According to revTPSS, orthorhombic Cu6InBi in Pmm2, no. 25 has a D(E) averaged from about 0.2 eV below to about 0.2 eV above E_F of 0.276 states/eV per atom.
At the PBEsol+U level, tetragonal Pb2HfTiO6 in P4mm, no. 99 shows a lowest zone-center optical phonon frequency (negative if imaginary) of 36.14 cm-1.
According to GGA-PBEsol, monoclinic InGa2AlO6 in Cm, no. 8 has a V/N of 11.2 A^3/atom.
At the MACE-MPA-0 (machine-learned potential) level, anhydrite-type NaO4Cl shows a heat of formation of -0.75 eV/atom. In the lab, NaO4Cl (Cmcm) shows a formation enthalpy of -386 kJ/mol (298 K).
At the CHGNet 0.3.0 (machine-learned potential) level, L10 NiFe in P4/mmm, no. 123 shows a lowest zone-center optical phonon frequency (negative if imaginary) of 128.8 cm-1.
At the GGA-PBEsol level, trigonal Zn2HgS2Se in P3m1, no. 156 (remark: without LO-TO splitting) shows a top zone-centre optical mode of 313 cm-1.
At the LAK level, A7 elemental antimony (remark: doubtful: the k-mesh, or the interpolation on it, may be too coarse) shows a ρλ product along [001] of 136.2 10⁻¹⁶ Ω m².
At the GGA-PBE level, rhombohedral CrVO3 in R3, no. 146 shows a V/N of 9.8 A^3/atom.
At the rev-vdW-DF2 level, trigonal NbWSSe3 in P3m1, no. 156 shows a D(E) averaged from about 0.2 eV below to about 0.2 eV above E_F of 0.498 states/eV per atom.
According to GGA-PBE, rhombohedral Fe3TeO6 in R3, no. 146 (+1.5% uniaxial strain along [0001], other dimensions held) has a total magnetic moment per atom of 0.42 μB per atom.
According to GFN1-xTB (tight binding), trigonal InGa3N3Sb in P3m1, no. 156 (-0.5% biaxial strain in the (0001) plane) has an E_strain of 0.387 meV/atom and a mean in-plane stress σ_∥ (positive = tensile) of -1.033 GPa.
At the GGA-PBE level, tetragonal Li2TaNbO6 in P4/m, no. 83 shows an average electron effective mass of 0.45 m₀.
According to LDA, hexagonal CO2 (carbon dioxide) in P6_222, no. 180 (at 12 GPa) has a calculated E_g^dir of 6.698 eV.
At the RPBE+D3 level, tetragonal NaInTe2 in I4/mcm, no. 140 shows a calculated E_g^dir of 0.909 eV.
At the PET-OMAD-S (machine-learned potential) level, Hf3Cu4Ga2 in P-62m shows a lowest zone-center optical phonon frequency (negative if imaginary) of 85.91 cm-1.
According to WC, ilmenite LN has a V/N of 11.1 A^3/atom. Experimentally, LiNbO3 (R-3) has a volume of 11.26 Å³/atom (diffraction).
At the GGA-PBEsol level, orthorhombic Ni3Ag in Cmmm, no. 65 shows a D(E) averaged from about 0.2 eV below to about 0.2 eV above E_F of 1.457 states/eV per atom, an average electron speed at the Fermi level of 2.190 10⁵ m/s, a spin polarisation near the Fermi level of -72.48 % and a maximum local spin moment of 0.538 Bohr magnetons.
At the LDA level, trigonal WV3Se4Te4 in P3m1, no. 156 shows a D(E) averaged from about 0.4 eV below to about 0.4 eV above E_F of 0.544 states/eV per atom, a spin polarisation near the Fermi level of -16.01 % and a maximum local spin moment of 0.814 Bohr magnetons.
At the GW (G0W0@PBE) level, tetragonal KInF4 (potassium tetrafluoroindate) in I-4m2, no. 119 shows a calculated E_g^dir of 7.562 eV.
According to r²SCAN, a 2D form of SbGaSe2Te (-0.5% biaxial strain in its plane) (remark: doubtful) has an electron affinity (EA) of 4.23 eV.
According to PBE+D3(BJ), trigonal VSnSe4 in P-3m1, no. 164 (+2.25% biaxial strain in the (0001) plane, other dimensions held) has a calculated band-gap energy of 0.00 eV.
According to GGA-PBE, zinc-blende indium(III) arsenide in F-43m, no. 216 (+1.5% biaxial strain in the (110) plane) has a density of 5.251 g cm⁻³, an average distance from each atom to its closest neighbor of 2.683 angstrom, a shortest bond length from As to its first coordination sphere of 2.683 angstrom, a maximum first-shell As–neighbour separation r_max of 2.700 angstrom and a relative change in the (110) interplanar spacing of -0.977 %. In experiments on unstrained InAs (F-43m), the density is 5.5 g/cm³ (solid at its melting point).
According to rev-vdW-DF2, monoclinic AuTlI4 in P2_1/c, no. 14 has a unit-cell edge length a of 8.251 angstrom, a lattice parameter b of 4.866 angstrom, a unit-cell edge length c of 13.85 angstrom, a density of 6.315 g cm⁻³, an average distance from each atom to its closest neighbor of 2.803 angstrom and an interaxial angle β in the conventional cell of 120.7 degrees.
At the GGA-PBEsol level, rhombohedral CaMnO3 (calcium manganate) in R-3, no. 148 shows a total magnetic moment per atom of 0.00 μB per atom.